First-principles data

ZrPd2P2 [P-3m1]
functional: HSEsol
remark: without LO-TO splitting
top zone-centre optical mode: 341 1/cm

Sc3As2S [Immm]
functional: HSE
remark: without LO-TO splitting
top zone-centre optical mode: 281 1/cm

HfSnPtSe6 [R3]
functional: rVV10
remark: without LO-TO splitting
top zone-centre optical mode: 208 1/cm

cubic antiperovskite Ca3GeO [Pm-3m]
functional: HSE
remark: without LO-TO splitting
top zone-centre optical mode: 335 1/cm

NaCl-type cadmium selenide
functional: GGA-PBEsol
remark: without LO-TO splitting
top zone-centre optical mode: 99 1/cm
experiment: CdSe (P63mc): zone-centre TO phonon = 170 cm⁻¹

Ru2NiAl3 [P-3m1], under an applied pressure of 7.5 GPa
functional: HSE
remark: without LO-TO splitting
top zone-centre optical mode: 385 1/cm

2H-barium nickelate [P6_3/mmc], +1% biaxial strain parallel to (0001)
functional: r²SCAN
remark: without LO-TO splitting
top zone-centre optical mode: 645 1/cm

Cs2CaS2 [Ibam], on the lattice of Cs2CaSe2
functional: r²SCAN
remark: without LO-TO splitting
top zone-centre optical mode: 281 1/cm

CuAuGaBO4 [I-4]
functional: r²SCAN
remark: without LO-TO splitting
top zone-centre optical mode: 853 1/cm

CsNaO [P4/nmm]
functional: SevenNet-l3i5+D3(BJ) (machine-learned potential)
remark: without LO-TO splitting
top zone-centre optical mode: 319 1/cm

copper germanium telluride [Imm2]
functional: r²SCAN
remark: without LO-TO splitting
top zone-centre optical mode: 220 1/cm

Ru2Al3 [I4/mmm], -3% biaxial strain parallel to (110)
functional: GGA-PBEsol
remark: without LO-TO splitting
top zone-centre optical mode: 449 1/cm

CdMgZnSSe2 [Cc], +0.75% strain applied along the [010] axis
functional: r²SCAN
remark: without LO-TO splitting
top zone-centre optical mode: 337 1/cm

La2SeF2Cl2 [R-3m], -2.4% strain applied along the [1-100] axis
functional: r2SCAN+D3(BJ)
remark: without LO-TO splitting
top zone-centre optical mode: 344 1/cm

Cd4SSeTe2 [R3m]
functional: DFT-LDA
remark: without LO-TO splitting
top zone-centre optical mode: 281 1/cm

YGe3 [Cmcm], +2.4% biaxial strain parallel to (010)
functional: HSE
remark: without LO-TO splitting
top zone-centre optical mode: 253 1/cm

indium(III) phosphate [I-4]
functional: GGA-PBEsol
remark: without LO-TO splitting
top zone-centre optical mode: 1012 1/cm

9R-barium ruthenate, [1-100]–[11-20] shear strain: +1.8%
functional: PET-OMat-S (machine-learned potential)
remark: without LO-TO splitting
top zone-centre optical mode: 590 1/cm
experiment: unstrained BaRuO3 (9-layer polytype, R-3m): highest zone-centre phonon = 625 cm⁻¹ (single crystal, 300 K, Raman scattering)

Co2AlSi2 [P-3m1]
functional: HSE
remark: without LO-TO splitting
top zone-centre optical mode: 441 1/cm

Ca2ZrTiO6 [C2/m]
functional: r²SCAN
remark: without LO-TO splitting
top zone-centre optical mode: 809 1/cm

nickel metasilicate [R3c]
functional: PET-OMat-S (machine-learned potential)
remark: without LO-TO splitting
top zone-centre optical mode: 788 1/cm

KTlBa2Br6 [R3]
functional: GGA-PBEsol
remark: without LO-TO splitting
top zone-centre optical mode: 130 1/cm

Ba2ZrPbO6 [Fm-3m], -0.5% strain applied along the [111] axis
functional: r²SCAN
remark: without LO-TO splitting
top zone-centre optical mode: 753 1/cm

Na2ZnSiS2Se2 [Fmm2], -1.2% biaxial strain parallel to (010)
functional: r²SCAN
remark: without LO-TO splitting
top zone-centre optical mode: 493 1/cm

rubidium hexafluorobromate(V) [R-3m], -1.5% biaxial strain parallel to (10-10)
functional: r²SCAN
remark: without LO-TO splitting
top zone-centre optical mode: 565 1/cm
experiment: unstrained RbBrF6 (R-3): highest zone-centre phonon = 564 cm⁻¹ (powder, Raman spectroscopy at room temperature)

Si5CGe4 [I-4m2], under an applied pressure of 3 GPa
functional: r²SCAN
remark: without LO-TO splitting
top zone-centre optical mode: 569 1/cm

Nb3Te2 [I4/mmm]
functional: rev-vdW-DF2
remark: without LO-TO splitting
top zone-centre optical mode: 257 1/cm

HfPdAgSn [F-43m]
functional: DFT-LDA
remark: without LO-TO splitting
top zone-centre optical mode: 149 1/cm

L12 TiRh3, -3% strain applied along the [111] axis
functional: GGA-PBEsol
remark: without LO-TO splitting
top zone-centre optical mode: 252 1/cm

SiS2 [P3221], at 1.5 GPa
functional: PET-OMAD-S (machine-learned potential)
remark: without LO-TO splitting
top zone-centre optical mode: 546 1/cm
experiment: SiS2 (bulk chain structure of edge-sharing tetrahedra, Ibam) at ambient pressure: highest zone-centre phonon = 630 cm⁻¹ (Raman)

Mg2Pb2SnS5 [R3m], under an applied pressure of 3 GPa
functional: PET-MAD-S 1.6 (machine-learned potential)
remark: without LO-TO splitting
top zone-centre optical mode: 337 1/cm

NaLi2Zr3Rh3Sn3 [Imm2], under an applied pressure of 3 GPa
functional: GGA-PBEsol
remark: without LO-TO splitting
top zone-centre optical mode: 407 1/cm